We ran PET-OMAD-S (machine-learned potential) on Pt2Pb7Sn (space group Cm) (+0.5% (001) biaxial strain) and found that its mean atomic volume is 26.6 A^3/atom.
When YAlO3 (space group R32) (under 4 GPa) is calculated with GGA-PBE, the mean atomic volume is 11.4 A^3/atom. Experiment gives YAlO3 (P63/mmc) at ambient pressure a volume of 12.34 Å³/atom (diffraction).
We ran GGA-PBEsol on CoCdB2 (space group Amm2) (remark: doubtful) and found that its mean atomic volume is 10.7 A^3/atom.
When orthorhombic perovskite LaMnO3 (-0.8% (001) biaxial strain) is calculated with SevenNet-l3i5 (machine-learned potential), the mean atomic volume is 12.6 A^3/atom. Experimentally, unstrained LaMnO3 (Pnma) has a volume of 12.24 Å³/atom (diffraction).
We ran GGA-PBEsol on InGa3B2N6 (space group P3m1) and found that its mean atomic volume is 10.1 A^3/atom.
When GeSi3O8 (space group Cmmm) is calculated with MACE-MPA-0 (machine-learned potential), the mean atomic volume is 8.5 A^3/atom.
When AlB3N4 (space group Imm2) (under 4 GPa) is calculated with r2SCAN+D3(BJ)-ATM, the mean atomic volume is 9.5 A^3/atom.
We ran GGA-PBE on Nb4CN3 (space group Cmmm) and found that its mean atomic volume is 11.1 A^3/atom.
We ran GGA-PBE on SbFeO3 (space group R3c) and found that its mean atomic volume is 13.4 A^3/atom.
When Hf2ZrTiO8 (space group Pmm2) is calculated with SevenNet-0 (machine-learned potential), the mean atomic volume is 11.1 A^3/atom.
When CuZnAsF (space group P3m1) (under 6 GPa) is calculated with GGA-PBEsol, the mean atomic volume is 15.5 A^3/atom.
We ran GGA-PBE on Ta4AlSiC2 (space group Pm) (under 20 GPa) and found that its mean atomic volume is 12.9 A^3/atom.
We ran r²SCAN on ScAlNb2O8 (space group C222) (+2.4% (010) biaxial strain) and found that its mean atomic volume is 12.5 A^3/atom.
When AuYH4 (space group Cmmm) is calculated with rev-vdW-DF2, the mean atomic volume is 10.9 A^3/atom.
When KLaRu2O6 (space group P4/mmm) (-2% (100) biaxial strain) is calculated with GGA-PBEsol, the mean atomic volume is 11.6 A^3/atom.
We ran PET-OMat-S (machine-learned potential) on BaGa2B2 (space group I4/mmm) and found that its mean atomic volume is 17.6 A^3/atom.
When HfZr3C3N (space group R3m) (+2.4% biaxial strain in the (0001) plane) is calculated with PET-OMAD-S (machine-learned potential), the mean atomic volume is 12.8 A^3/atom.
We ran MACE-MPA-0 (machine-learned potential) on WC-type MoN and found that its mean atomic volume is 9.9 A^3/atom. When MoN (P63mc) is measured, the volume is 10.01 Å³/atom (diffraction).
When fresnoite (Ba2TiSi2O8) (+3% (001) biaxial strain) is calculated with r²SCAN, the mean atomic volume is 15.1 A^3/atom. When unstrained Ba2TiSi2O8 (P4bm) is measured, the volume is 16.17 Å³/atom (diffraction).
When Mg2PbAsBr3 (space group P4/mmm) is calculated with DFT-LDA, the mean atomic volume is 26.2 A^3/atom.
We ran LAK on CoS (space group P63/mmc) (at 2 GPa) and found that its mean atomic volume is 13.0 A^3/atom. In the lab, CoS (P63/mmc) at ambient pressure shows a volume of 12.66 Å³/atom (diffraction).
We ran MACE-MPA-0 (machine-learned potential) on BiBO3 (space group Pnma) (under 3 GPa) and found that its mean atomic volume is 11.9 A^3/atom. Experimentally, BiBO3 (P21/c) at ambient pressure has a volume of 13.07 Å³/atom (diffraction).
When Ga3AlP3As (space group Cm) (-1.5% (010) biaxial strain) is calculated with GGA-PBE, the mean atomic volume is 21.4 A^3/atom.
When ScGaTe2H2 (space group Pmm2) is calculated with GGA-PBE, the mean atomic volume is 19.4 A^3/atom.
We ran PBEsol+D3(BJ) on β-GaSe (space group P63/mmc) and found that its mean atomic volume is 23.2 A^3/atom. In experiments on GaSe (P63/mmc), the volume is 24.24 Å³/atom (diffraction).
When VMo2TaC4 (space group R3m) (-3% (10-10) biaxial strain) is calculated with PET-OMAD-S (machine-learned potential), the mean atomic volume is 9.7 A^3/atom.
When In3GaSe3S (space group P3m1) (+1.2% biaxial strain in the (0001) plane) is calculated with PBE+D3(BJ), the mean atomic volume is 27.7 A^3/atom.
When VSnS4 (space group C2/m) is calculated with rVV10, the mean atomic volume is 20.9 A^3/atom.
We ran PET-OMAD-S (machine-learned potential) on Ge2Bi2Te5 (space group Cm) (+2% biaxial strain in the (010) plane) and found that its mean atomic volume is 32.5 A^3/atom.
When PtNi3Si4 (space group Pmc2_1) is calculated with GGA-PBE, the mean atomic volume is 13.0 A^3/atom.
We ran GGA-PBE on TiCo2Mn (space group Fm-3m) and found that its mean atomic volume is 12.4 A^3/atom.
We ran GGA-PBE on Al4P3N (space group P-43m) and found that its mean atomic volume is 17.8 A^3/atom.